First-principles data

crystal & space group & system & method & remark & result & observed \\
\hline
alpha-LiAlH₄ & - & - & r2SCAN & - & crystal density 0.94 g/cm^3; signed distance to the hull of all other phases (positive above) 28 meV atom⁻¹; cohesive energy per atom 2.62 eV/atom & density = 917 kg/m³ (298 K), cohesive energy = 1472.7 kJ/mol (standard enthalpy of atomisation at 298 K) \\
As1 I1 Se1 & P2₁/c & - & r2SCAN+D4 & - & average volume per atom 30.9 A^3/atom & volume = 30.09 Å³/atom (diffraction) \\
O3 Sr1 Te1 & P2₁/c & - & HSE06 & - & calculated direct band gap 5.11 eV & - \\
Rb2TcOF4 & Immm & - & r2SCAN & - & net magnetic moment μ 0.00 μB per atom & - \\
perovskite RbCuF₃ & I4/mcm & - & r2SCAN & - & average volume per atom 14.2 A^3/atom & - \\
Cs1 Li1 O1 & I4/mmm & - & r2SCAN & - & net magnetic moment μ 0.00 μB per atom & - \\
BaMg2CdTe4 & I-42m & - & HSEsol & - & net magnetic moment μ 0.00 μB per atom & - \\
Ca1 Ge1 N2 & I-42d & - & r2SCAN & - & shear modulus 54.7 GPa; Young's modulus E 143 GPa & - \\
Mn2SiO4 & Cmcm & - & r2SCAN & - & net magnetic moment μ 0.00 μB per atom & - \\
B2 Ga1 Rh5 Sc2 & P4/mbm & - & PBE & - & crystal density 8.65 g/cm^3; signed distance to the hull of all other phases (positive above) -95 meV atom⁻¹; cohesive energy per atom 6.09 eV/atom; Fermi-level density of states 0.27 per eV per atom & - \\
Ni3 O6 P1 & P-3m1 & - & PBE & - & shear modulus 68 GPa; Young's modulus E 177 GPa & - \\
Ba2TeSe3 & C2 & - & r2SCAN+rVV10 & - & net magnetic moment μ 0.00 μB per atom & - \\
tetragonal YNbO₄ & I4₁/a & - & r2SCAN+rVV10 & - & crystal density 5.56 g/cm^3; signed distance to the hull of all other phases (positive above) -114 meV atom⁻¹; cohesive energy per atom 7.27 eV/atom & density = 5.7 g/cm³ (fergusonite, tetragonal, natural mineral) \\
B6 Er1 V2 & P6/mmm & - & PBE & - & shear modulus 223.9 GPa; Young's modulus E 511 GPa & - \\
Cu1 F9 K7 & P4/mmm & - & r2SCAN & - & maximum on-site magnetic moment 0.70 μB; saturation magnetic polarisation Js 0.00 T; energy advantage of parallel spin alignment over the best alternative arrangement -27 meV per magnetic atom & - \\
Li1 Mn1 N1 & Fddd & - & r2SCAN & - & heat of formation -0.53 eV/atom & - \\
Ba2 Cu1 O6 Tc1 & Fm-3m & - & r2SCAN & the magnetic order is undecided & net magnetic moment μ 0.00 μB per atom & - \\
Cr3 O6 V1 & R3 & gap: own, wavelength: 589, thickness: 500 & r2SCAN+U & - & optical birefringence at 589 nm 0.069 & - \\
Br2 Sr1 & Pnnm & - & HSE06 & - & calculated direct band gap 5.77 eV & - \\
orthorhombic AgInS₂ & - & - & PBE & - & net magnetic moment μ 0.00 μB per atom & - \\
Tb2O2ICl & P4mm & - & optB86b-vdW & - & average volume per atom 20.5 A^3/atom & - \\
FeThBr6 & P1 & - & r2SCAN+U+rVV10 & - & calculated band-gap energy 3.23 eV & - \\
ClO2F & P21/c & - & r2SCAN+rVV10 & - & calculated direct band gap 3.95 eV & - \\
Li2Fe3O4(AsO4) & Imm2 & - & r2SCAN+U & - & net magnetic moment μ 0.36 μB per atom & - \\